Computed values

Si (space group C2/m), at 2 GPa | r2SCAN (remark: doubtful: two programs disagree under PBEsol) | direction-averaged lattice contribution to the thermal conductivity at 300 K: 63.41 W/(m K) | orientation-averaged phonon thermal conductivity at 300 K for isotopically pure material: 65.84 W/(m K); vs lab value: Si (diamond, Fd-3m) at ambient pressure: thermal conductivity 1.5 W/(cm K)
herzenbergite (stannous sulfide), under 4 GPa | PET-OMAD-S (machine-learned potential) | direction-averaged lattice contribution to the thermal conductivity at 300 K: 2.884 W/(m K) | orientation-averaged phonon thermal conductivity at 300 K for isotopically pure material: 2.926 W/(m K); vs lab value: SnS (Pnma) at ambient pressure: thermal conductivity 2.42 W/(m K) (single crystal, 300 K, light flash and DSC)
aluminium nitride (AlN) (space group R3m, #160), ε_[0001] = +0.8%, uniaxial | PET-OMat-S (machine-learned potential) | direction-averaged lattice contribution to the thermal conductivity at 300 K: 189.3 W/(m K) | lattice contribution to the thermal conductivity normal to the c axis at 300 K: 212.2 W/(m K) | orientation-averaged phonon thermal conductivity at 300 K for isotopically pure material: 189.5 W/(m K); vs lab value: unstrained AlN (P63mc): thermal conductivity 285 W/(m K) (295 K), thermal conductivity 260 W/(m K) (ceramic, >99.8% purity)
InAl5N6 (space group P31m) | PET-OMAD-S+D3(BJ) (machine-learned potential) | direction-averaged lattice contribution to the thermal conductivity at 300 K: 77.23 W/(m K) | lattice contribution to the thermal conductivity normal to the c axis at 300 K: 74.59 W/(m K) | κL,c(300 K): 82.53 W/(m K) | orientation-averaged phonon thermal conductivity at 300 K for isotopically pure material: 77.49 W/(m K)
Li2SrS2 (space group P-3m1) | r2SCAN | direction-averaged lattice contribution to the thermal conductivity at 300 K: 5.728 W/(m K) | lattice contribution to the thermal conductivity normal to the c axis at 300 K: 5.724 W/(m K) | κL,c(300 K): 5.735 W/(m K) | orientation-averaged phonon thermal conductivity at 300 K for isotopically pure material: 5.785 W/(m K)
Zn2TeS (space group Pmc21, #26) | r2SCAN | direction-averaged lattice contribution to the thermal conductivity at 300 K: 12.76 W/(m K) | orientation-averaged phonon thermal conductivity at 300 K for isotopically pure material: 13.56 W/(m K)
wurtzite GaP (space group P63mc), +3% biaxial strain in the (11-20) plane | PET-MAD-S 1.6 (machine-learned potential) | direction-averaged lattice contribution to the thermal conductivity at 300 K: 59.39 W/(m K) | lattice contribution to the thermal conductivity normal to the c axis at 300 K: 62.44 W/(m K) | κL,c(300 K): 53.29 W/(m K) | orientation-averaged phonon thermal conductivity at 300 K for isotopically pure material: 62.58 W/(m K); vs lab value: unstrained GaP (F-43m): thermal conductivity 110 W/(m K) (300 K), thermal conductivity 110 W/(m K) (300 K)
Al2SbBi (space group I-42d) | PET-MAD-S 1.6 (machine-learned potential) | direction-averaged lattice contribution to the thermal conductivity at 300 K: 17.80 W/(m K) | lattice contribution to the thermal conductivity normal to the c axis at 300 K: 18.02 W/(m K) | κL,c(300 K): 17.36 W/(m K) | orientation-averaged phonon thermal conductivity at 300 K for isotopically pure material: 17.92 W/(m K)